Simulation summary

Compound & Symmetry & Case & experiment & Theory & Remark & Result \\
\hline
Al$_3$GaSb$_2$As$_2$ & No. 38 & - & - & PET-OMat-S (machine-learned potential) & - & shear modulus (Hill average) 32.89 GPa; Young's modulus (Hill average) 82.36 GPa; highest zone-centre vibration of the computed cell 340.2 cm⁻¹; energy of mixing from GaAl3As4 and GaAl3Sb4 in the Amm2 structure 29.18 meV/atom; Poisson's ratio (Hill average) 0.252; Vickers hardness (empirical estimate) 4.966 GPa \\
Zn$_2$SSe & No. 156 & (11$\bar{2}$0) slab, t$_{film}$ = 7.9 Å & - & DFT-PBE & - & mean distance to the nearest neighbour 2.343 Å; distance between the film's outermost nuclei 6.544 Å; shortest distance between two atoms 2.264 Å \\
wurtzite InSb & - & (10$\bar{1}$0) slab, t$_{film}$ = 12.0 Å & - & MACE-MPA-0 (machine-learned potential) & - & surface energy 0.37 J/m2 \\
rutile MoO$_2$ & No. 136 & (100) slab, t$_{film}$ = 6.9 Å & - & DFT-PBEsol & doubtful & largest spin moment on one atom 0.505 μB \\
Ni$_2$GeSi & No. 4 & (001) slab, t$_{film}$ = 13.8 Å & - & DFT-PBEsol & - & mean distance to the nearest neighbour 2.310 Å; distance between the film's outermost nuclei 13.10 Å; shortest distance between two atoms 2.187 Å \\
Sn$_2$Ge$_5$Si & No. 156 & gallium-for-germanium substitution (Ga$_{\mathrm{Ge}}$) (site 4 of 5), 20% Ga-doped & - & DFT-PBE & - & lattice constant a 4.175 Å; lattice constant c 13.99 Å; mean distance from the doped site to its 4 nearest neighbours 2.572 Å; change in volume per atom -0.070 % \\
sodium lithium hydride (NaLiH$_2$) & No. 123 & - & - & DFT-r2SCAN & - & density 1.181 g/cm³; mean distance to the nearest neighbour 2.234 Å; mean distance from Na to its 6 nearest neighbours 2.239 Å; mean distance from Li to its 6 nearest neighbours 2.239 Å \\
titanium tin selenide (TiSnSe$_4$) & No. 164 & - & - & PBE+D3(BJ) & - & lattice constant a 3.680 Å; lattice constant c 11.82 Å \\
hafnium tantalum carbide (Hf$_2$Ta$_3$C$_5$) & No. 139 & (110) slab, t$_{film}$ = 9.1 Å & - & r2SCAN+rVV10 & - & work function 3.57 eV \\
cesium copper iodide (CsCu$_2$I$_3$) & No. 63 & selenium-for-iodine substitution (Se$_{\mathrm{I}}$) (5-fold site), 1/12 substitution & - & DFT-PBE & - & net spin moment of the cell 1 μB; largest spin moment on one atom 0.167 μB \\
BaSn$_5$ intermetallic & No. 191 & - & - & PET-OMAD-S (machine-learned potential) & - & energy of formation -0.36 eV/atom \\
MgCdSe2 & R3m & (11-20) surface, 6.4 Å film & - & DFT-PBEsol & - & electron affinity 3.85 eV \\
CaPtGa & Pnma & - & a = 7.184, b = 4.429, c = 7.595 Å (diffraction, on the paper's own axes) & DFT-r2SCAN & - & lattice constant a 7.094 Å; lattice constant b 4.419 Å; lattice constant c 7.579 Å; density 8.522 g/cm³; mean distance to the nearest neighbour 2.722 Å; shortest distance between two atoms 2.595 Å \\
GeSi$_5$N$_8$ & No. 6 & - & - & LAK & - & computed widest gap near the Fermi level 5.023 eV; computed gap between filled and empty levels 5.023 eV \\
Sb$_4$Se$_3$S$_3$ & No. 10 & - & - & optB88-vdW & - & energy of formation -0.36 eV/atom \\
Fe$_3$CoPdNi intermetallic & No. 38 & (010) slab, t$_{film}$ = 5.6 Å & - & r2SCAN+rVV10 & - & work function 4.64 eV \\
Cu$_3$Al$_2$ intermetallic & No. 12 & (001) slab, t$_{film}$ = 4.3 Å & - & DFT-PBE & - & surface energy 1.40 J/m2 \\
barium zirconium titanium oxide (Ba$_2$ZrTiO$_6$) & No. 123 & - & - & DFT-PBEsol & - & volume 13.6 Å³/atom \\
MoAl2 & Cmmm & (010) surface, 18.2 Å film & - & DFT-r2SCAN & - & work function 4.32 eV \\
lanthanum lutetium fluoride (LaLuF$_6$) & No. 10 & indium-for-lanthanum substitution (In$_{\mathrm{La}}$), 1/4 substitution & - & MACE-MPA-0 (machine-learned potential) & - & substitution energy 6.39 eV \\
tantalum tungsten niobium carbide (TaW$_5$Nb$_2$C$_6$) & No. 6 & - & - & DFT-PBEsol & - & volume 11.4 Å³/atom \\
GeSb2Se2Te2 & R3m & sheet, 2 layers & - & rev-vdW-DF2 & - & mean distance to the nearest neighbour 2.872 Å; height between the outermost atoms 24.12 Å; mean spacing of the layers 13.41 Å \\
MoSeTe & No. 160 & 2D sheet, 4 ML & - & WC & doubtful: the k-points may have missed a band edge, or a crossing of bands & electron affinity 3.49 eV \\
Mg2Cd2HgTeSe4 & C2 & (100) surface, 4.8 Å film & - & DFT-PBEsol & - & surface energy 0.55 J/m2 \\